Calculated properties

SbI₄ (space group Imma, No. 74) by PBE+D3(BJ) -> atomic volume 38 Å³ per atom
InBr3 (space group P63/m), on the lattice of LaBr3 by r2SCAN -> mean distance to the closest neighbouring atom 3.011 Å, average In-site bond length (9 nearest neighbors) 3.109 Å
Al₂Sc₂GaYN₆ (space group C2, No. 5), pressure: 2 GPa by PET-OMat-S+D3(BJ) (machine-learned potential) -> atomic volume 10 Å³ per atom
cubic ZrBaO₃ (space group Pm-3m, No. 221), starting from the Pm-3m structure by SevenNet-l3i5 (machine-learned potential) -> atomic volume 15 Å³ per atom [lab value: volume 14.73 Å³/atom (diffraction)]
kappa-W₄Hf₉S, (0001) biaxial strain, ε = -2% by PBEsol -> atomic volume 19 Å³ per atom
ordered GaP₀.₈₇₅As₀.₁₂₅ (space group R3, No. 146) by optB88-vdW -> atomic volume 20 Å³ per atom
NbTiZr₂C₂Si₂ (space group Pmm2, No. 25), (010) biaxial strain, ε∥ = +1.6%, ε⊥ = 0 by r2SCAN -> density of states within about 0.2 eV of the Fermi energy 0.493 states/eV per atom, energy relative to the unstrained structure 7.691 meV atom⁻¹, half-trace of the in-plane stress tensor (compression negative) 4.886 GPa
NiCu₂O₄ (space group Imma, No. 74), (001) biaxial strain, ε = -1.5% by RPBE -> density of states within about 0.4 eV of the Fermi energy 0.621 states/eV per atom
Ni₂LuSi₂ (space group I4/mmm, No. 139), (001) biaxial strain, ε = -1% by PBEsol (remark: without LO-TO splitting) -> highest-frequency Γ mode without LO–TO splitting 437 cm⁻¹
hexagonal tungsten bronze W₃NaO₉ (space group P6/mmm, No. 191) by LDA -> density of states within about 0.4 eV of the Fermi energy 0.143 states/eV per atom
Ti₂Mn₆C₅ (space group R-3m, No. 166) by PBE -> ΔHf -0.1 eV atom⁻¹
AlScBN₃ (space group Cmcm, No. 63), at the lattice parameters of GaAlBN₃ by r²SCAN+rVV10 -> calculated smallest valence-to-conduction band gap at the same k-point 2.375 eV
C40 VSi2 (space group P6222) by LDA -> elastic stiffness constant C33 477.0 GPa, elastic stiffness constant C44 149.3 GPa, Hill-averaged Poisson ratio 0.168, longitudinal wave speed cL in a polycrystal 9.210 km s⁻¹, transverse acoustic velocity vT in polycrystalline form 5.816 km s⁻¹, θD from the mean sound velocity 827.9 K [lab value: C33 422.3 GPa (experimental value quoted from Chu et al. 1996), C44 135.7 GPa (experimental value quoted from Chu et al. 1996), Poisson's ratio 0.158 (single crystal, Hill average of measured single-crystal elastic constants), longitudinal speed of sound 8.76 km/s (by ultrasonic measurement), transverse speed of sound 5.535 km/s (ultrasonic), Debye temperature 665 K (calorimetric, low-temperature specific heat)]
Al₂Y₃InN₆ (space group Cm, No. 8) by PET-MAD-S 1.6 (machine-learned potential) (remark: without LO-TO splitting) -> highest-frequency Γ mode without LO–TO splitting 812 cm⁻¹
VHfO₄ (space group Cmmm, No. 65), uniaxial strain ∥ [001]: -1% by PBE -> density of states within about 0.2 eV of the Fermi energy 0.546 states/eV per atom, spin polarisation in the vicinity of the Fermi level 100 %, maximum site-projected spin moment 1.030 μB, energy relative to the unstrained structure 1.198 meV atom⁻¹, applied uniaxial stress (σ > 0 for tension) -2.867 GPa
Ti₂HfPb₃Se₉ (space group Cmmm, No. 65) by rSCAN (remark: doubtful: it includes the strain energy of another functional's geometry) -> ΔHf -0.8 eV atom⁻¹